Calculated properties

When Sc2TaNbO8 [Pnc2] is calculated with HSE06 hybrid DFT, the computed Eg (direct) is 4.613 eV. When C14H8Te2 [P21/c] is calculated with r2SCAN+D4, the lowest ω_opt(Γ) (< 0 if imaginary) is 19.77 1/cm, the one-third of the trace of the high-frequency dielectric tensor is 3.660 and the n_avg (long-wavelength limit, mean over directions) is 1.913. When Ir7Ge2Si2 [P3m1] is calculated with PET-MAD-S 1.6 (machine-learned potential), the enthalpy of formation is -0.1 eV/atom. When Nb2CSe2 [R-3m] is calculated with DFT-LDA (remark: doubtful: the average over energy may be far from the value at the Fermi level itself, and can even change the other way), the density of states within about 0.2 eV of the Fermi energy is 0.230 states/eV per atom. When USiS [P4/nmm] is calculated with DFT-LDA, the volume per atom is 18 A^3/atom. In experiments on it, the volume is 19.59 Å³/atom (diffraction). When Zr2VAl3 [R-3m] (spins alternating (0001) planes) is calculated with r2SCAN+SOC, the net magnetization is 0.0 μ_B/atom. When Si5H10N2Te2 [C2/c] (at 6 GPa) is calculated with HSE06 hybrid DFT, the computed band gap Eg is 2.8 eV. We ran PBEsol+DMFT on BaCaRuGaO6 [F-43m] (remark: not the ground state) and found that its largest lasting magnetic moment of any d shell in the paramagnetic regime is 2.310 μ_B and its maximum instantaneous local moment of a d shell is 2.632 μ_B. We ran r2SCAN+rVV10 on Fe3Mn2 [I4/mmm] and found that its computed band gap Eg is 0.0 eV. When InN [P42/mnm] (-1.5% biaxial strain in the (001) plane) is calculated with B3PW91, the computed band gap Eg is 1.1 eV. Measurements on unstrained InN (P63mc) find a band gap of 0.7 eV (approximate). We ran r2SCAN-L on SnCd3SeTe3 [Amm2] and found that its volume per atom is 33 A^3/atom. When Fe4Co4PtNi [Amm2] (at 15 GPa) is calculated with DFT-LDA, the net magnetization is 1.3 μ_B/atom.